Calculated properties

formula, symmetry, case, functional, remark, computed Eg [eV], experiment
S4 Sn1 Zr1, -, sheet, r2SCAN, -, 0.61, -
Ge1 Ir2 Pt2 Si3, "Pm, monoclinic", under uniaxial strain of +3% in the [100] direction, r2SCAN, -, 0.00, -
LuGaAl2O6, R3, -, PBE, -, 3.89, -
Ti2Pt2S7Se, Cm, on the lattice of Sn2Pt2S7Se, PBE, -, 0.54, -
Sn4SSe3, Pm, -, rev-vdW-DF2, -, 0.66, "Sn4SSe3 (alloy, Pnma): band gap = 0.99 eV (77 K)"
As1 Ga1 In1 P1, "P-4m2, tetragonal", under biaxial strain of -3.6% in the (110) plane, GW (G₀W₀@PBE), -, 0.85, -
Cl1 Li1 P1 Y1, "R3m, rhombohedral", -, HSE06@PBE, -, 2.68, -
LuNbO4, P-4m2, at 12 GPa, r2SCAN, -, 1.66, -
Ca1 Mg4 Y1, "P-6m2, hexagonal", under biaxial strain of -0.8% in the (0001) plane, PBEsol, -, 0.00, -
O6 Pb2 Ti1 Zr1, "Pmm2, orthorhombic", under biaxial strain of +1.5% in the (010) plane, HSE06, "doubtful: the step to a band edge, which was taken from another method's bands, may not hold here", 3.61, -
TaWCN, Pmm2, +2% biaxial strain in the (001) plane, TPSS, -, 0.00, -
Ge1 O8 Zr3, "C222, orthorhombic", -, HSEsol, -, 5.19, -
Ge1 O3 Zr1, "Amm2, orthorhombic", -, LDA, -, 2.39, -
Bi1 Ga2 Se4, "P4/nnc, tetragonal", -, HSEsol, -, 2.74, -
Hf1 O6 Sn1 Sr2, "P4/mmm, tetragonal", -, HSE06@PBE, -, 4.49, -
In2Al3NP4, Cm, -, HSE06@PBE, -, 1.38, -
Ba2 O6 Ti1 Zr1, "Pmm2, orthorhombic", -, PBE0, -, 4.41, "Ba2 O6 Ti1 Zr1 (alloy, Pm-3m): band gap = 3.3 eV (diffuse reflectance)"
Au1 Bi1 Li2, "F-43m, cubic", -, PBEsol+SOC, -, 0.00, -
Li2 Nb1 O6 Ta1, "R3, rhombohedral", -, PBE0@PBE, -, 6.13, -
Ge1 O8 Si2 Sn1, "C2, monoclinic", under uniaxial strain of +3.6% in the [010] direction, LDA, -, 3.31, -
Pb3ZrNb2O9, P4mm, -, HSE06, -, 0.00, -
zincite (ZnO), -, -, r2SCAN, -, 1.27, band gap = 3.3 eV (298 K)
ordered Sn0.5Si0.5O2, "Cmmm, orthorhombic", +1.5% [010]/[100] shear strain, GLLB-SC, -, 4.50, -
Pb3 Si5, "Pmm2, orthorhombic", under uniaxial strain of -1% in the [100] direction, PBEsol, -, 0.00, -
ordered Ge0.5Si0.5C, "P3m1, trigonal", -, PBEsol, -, 1.58, -
Au3 Cu1 Sn4, "P2/m, monoclinic", under uniaxial strain of -2% in the [001] direction, r2SCAN, -, 0.00, -
Sb3 Sc1 Te6, -, sheet, HSE06, -, 1.15, -
F6 Na1 Sb1, "Fm-3m, cubic", under uniaxial strain of +1.6% in the [110] direction, PBEsol, -, 4.96, -
LaNiGa2, Cmmm, +1.2% uniaxial strain along [010], r2SCAN, -, 0.00, -
S4 Sn1 Ti1, "P-3m1, trigonal", -, HSE06, -, 0.99, -
YInB2N4, P2/m, -, HSE06@PBE, -, 3.23, -
Al2 Co1 Zr6, "P-62m, hexagonal", "+4.5% [11-20] uniaxial strain, lateral dimensions fixed", PBEsol, -, 0.00, -